DFT results

Task: estimate the GGA-PBEsol result for Ba2SrLa4O9 in R3.
Answer: transverse speed of sound in a polycrystal 2.304 km/s and elastic Debye temperature 290.1 K

Task: estimate the EAM (force field) result for Au3Ag2 in C2/m (+2.4% biaxial strain in the (001) plane).
Answer: lowest optical phonon at the zone centre (negative if imaginary) 67.08 cm⁻¹

Task: estimate the r2SCAN meta-GGA result for Na2AcYTe4 in P2/m.
Answer: hole mass (harmonic mean over directions) 0.460 m_e and highest zone-centre vibration of the computed cell 168.9 cm⁻¹

Q: What does HSE06+D3 give for N in P-1 (at 2 GPa)?
A: The calculated smallest direct gap is 9.045 eV.
Experimentally, N2 (Pa-3) has an optical gap of 8.5 eV (film, 6 K, VUV absorption).

Task: estimate the r2SCAN meta-GGA result for CdAlSbSe in R3m (remark: doubtful).
Answer: mean electronic relative permittivity 8.204, mean lattice thermal conductivity at 300 K 8.620 W/(m K), lattice thermal conductivity across the c axis at 300 K 9.284 W/(m K), lattice thermal conductivity along the c axis at 300 K 7.291 W/(m K), mean lattice thermal conductivity at 300 K with a single isotope of each element 8.811 W/(m K) and long-wavelength refractive index (mean over directions) 2.864

Q: What does PET-OMat-S (machine-learned potential) give for BaHfSb2 in R-3m?
A: The bulk modulus is 49 GPa.

Task: estimate the GW (G0W0@PBEsol) result for wurtzite GaN in P63mc (-1.2% uniaxial strain along [11-20]).
Answer: calculated smallest direct gap 3.103 eV
Experimentally, unstrained GaN (wurtzite, P63mc) has a band gap of 3.39 eV (298 K).

Task: estimate the GGA-PBEsol result for AgCuAl2Se4 in I-42m.
Answer: calculated smallest direct gap 0.561 eV

Task: estimate the GGA-PBEsol result for Au2Al2Se3Te in C2 (at 2 GPa) (remark: doubtful: it relaxed to a cell whose proportions differ from the given one's by over 8%).
Answer: static permittivity 16.1

Task: estimate the GGA-PBEsol result for Ru2CoAl3 in P-3m1.
Answer: resistivity times mean free path, ρλ (along c) 8.145 10⁻¹⁶ Ω m²

Q: What does r2SCAN meta-GGA give for Hg2Cd2Se3Te in Pm (-0.75% biaxial strain in the (100) plane)?
A: The lattice constant a is 7.280 Å, the lattice constant b is 4.394 Å, the lattice constant c is 7.625 Å, the density is 6.744 g/cm³, the mean distance to the nearest neighbour is 2.676 Å and the shortest distance from Se to its first shell of neighbours is 2.632 Å.

Q: What does BEEF-vdW give for AuAg in R-3m?
A: The volume is 18.5 Å³ per atom.

Task: estimate the GGA-PBEsol result for Ca2Pd3Ga in R-3m.
Answer: elastic constant C33 177.8 GPa, elastic constant C44 24.25 GPa, Poisson's ratio (Hill average) 0.324, longitudinal speed of sound in a polycrystal 4.613 km/s, transverse speed of sound in a polycrystal 2.353 km/s and elastic Debye temperature 297.8 K

Task: estimate the BEEF-vdW result for V3PtN in Pm-3m.
Answer: energy of formation -0.74 eV per atom

Q: What does HSE06 hybrid DFT give for In3BN4 in P-43m (remark: without LO-TO splitting)?
A: The top optical phonon is 704 cm⁻¹.

Q: What does PET-MAD-S 1.6 (machine-learned potential) give for LiSr2CuSb2 in P-6m2?
A: The shear modulus (Hill average) is 31.20 GPa, the Young's modulus (Hill average) is 74.56 GPa, the elastic constant C11 is 95.38 GPa, the elastic constant C12 is 20.56 GPa, the elastic constant C13 is 21.68 GPa and the elastic constant C33 is 57.38 GPa.

Task: estimate the PET-OMat-S (machine-learned potential) result for InGa4AlNAs5 in Cm.
Answer: elastic Debye temperature 326.1 K

Task: estimate the GGA-PBEsol result for α-Ti in P63/mmc (-1.2% biaxial strain in the (10-10) plane).
Answer: density of states within about 0.2 eV of the Fermi level 1.139 states/eV per atom, mean Fermi velocity 2.684 10⁵ m/s, energy relative to the unstrained cell 3.245 meV/atom and mean in-plane stress, positive in tension -2.313 GPa

Q: What does r2SCAN+SOC give for BaPdCdGa in R3m (-1% uniaxial strain along [0001])?
A: The density of states within about 0.2 eV of the Fermi level is 0.576 states/eV per atom, the mean Fermi velocity is 5.018 10⁵ m/s, the energy relative to the unstrained cell is 0.380 meV/atom and the uniaxial stress, positive in tension is -0.417 GPa.

Q: What does HSE06 hybrid DFT give for Nb3Rh in Fm-3m?
A: The calculated band gap is 0.00 eV.
In experiments on Nb3Rh (Pm-3n), the band gap is 0 eV (a metal, no gap).

Q: What does GGA-PBEsol give for Mg2PbSeS2 in C2/m (remark: doubtful)?
A: The mean electron mass is 0.35 electron masses.

Q: What does PET-MAD-S 1.6+D3(BJ) (machine-learned potential) give for Al3B2As5 in Imm2 (+3% biaxial strain in the (100) plane)?
A: The energy relative to the unstrained cell is 21.50 meV/atom and the mean in-plane stress, positive in tension is 5.835 GPa.

Q: What does Stillinger-Weber (force field) give for Hg5SSe4 in I-4m2?
A: The volume is 27.5 Å³ per atom.

Q: What does r2SCAN meta-GGA give for CoNi2Ga in P4/mmm (-3% uniaxial strain along [001])?
A: The mean transverse strain is 1.264 %.